| Crystal | Symmetry | Functional | Remark | Result | experiment |
|---|---|---|---|---|---|
| Gd<sub>6</sub>PuO<sub>12</sub> | R-3, rhombohedral | HSE06 hybrid DFT | - | computed lowest direct bandgap 2.77 eV | - |
| Na<sub>2</sub>YbGeO<sub>4</sub> | I-42m, tetragonal | HSE06 hybrid DFT | - | computed lowest direct bandgap 1.19 eV; computed E<sub>g</sub> (with SOC) 0.69 eV; computed lowest direct energy gap with spin–orbit effects 0.95 eV | - |
| Zr5Ti7O24 | Pc | HSE06 hybrid DFT | - | computed lowest direct bandgap 4.84 eV; computed E<sub>g</sub> (with SOC) 4.84 eV | - |
| CeSCl | P2<sub>1</sub>/c, monoclinic | HSE06 hybrid DFT | - | computed lowest direct bandgap 3.41 eV | - |
| Sr<sub>5</sub>Ru<sub>4</sub>O<sub>15</sub> | P-3c1, trigonal | r2SCAN meta-GGA | - | computed lowest direct bandgap 0.78 eV | - |
| C3H4AgN3 | Pna21, orthorhombic | r2SCAN+rVV10 | - | computed lowest direct bandgap 3.97 eV | - |
| BaTeO3 | P21 | HSE06 hybrid DFT | - | computed lowest direct bandgap 5.09 eV; computed E<sub>g</sub> (with SOC) 4.95 eV; computed lowest direct energy gap with spin–orbit effects 5.06 eV | BaTeO3 (P21/m): smallest direct gap 3.8 eV (powder, diffuse reflectance), optical gap 3.8 eV (from a Tauc plot for direct transitions, at an unstated temperature, by diffuse reflectance, on a powder) |
| Rb<sub>2</sub>Pu<sub>2</sub>VSe<sub>6</sub> | C2/m, monoclinic | r2SCAN+rVV10 | - | computed lowest direct bandgap 0.10 eV; computed E<sub>g</sub> (with SOC) 0.12 eV | - |
| Li3Sc2USe6 | C2/m | HSE06 hybrid DFT | - | computed lowest direct bandgap 0.97 eV | - |
| ordered DySI<sub>0.5</sub>Cl<sub>0.5</sub> | Pmm2, orthorhombic | HSE06 hybrid DFT | 4f levels left out | computed lowest direct bandgap 3.54 eV; computed E<sub>g</sub> (with SOC) 3.39 eV; computed lowest direct energy gap with spin–orbit effects 3.39 eV | - |
| K<sub>2</sub>NiAs<sub>2</sub> | Cmcm, orthorhombic | HSE06 hybrid DFT | - | computed lowest direct bandgap 1.40 eV; computed E<sub>g</sub> (with SOC) 1.40 eV | - |
| ZnTiW(PO4)3 | R3c | r2SCAN+U | - | computed lowest direct bandgap 0.52 eV; computed E<sub>g</sub> (with SOC) 0.45 eV | - |